Calculated properties

In experiments on SnO2 (P42/mnm), the volume is 11.97 Å³/atom (diffraction).
Q: What does PET-MAD-S 1.6 (machine-learned potential) give for stannic oxide (P3221)?
A: The mean atomic volume is 17 A^3/atom.

Q: What does r2SCAN give for hcp Au (P63/mmc)?
A: The min. optical phonon freq. at Γ (imag. as negative) is 36.79 cm^-1.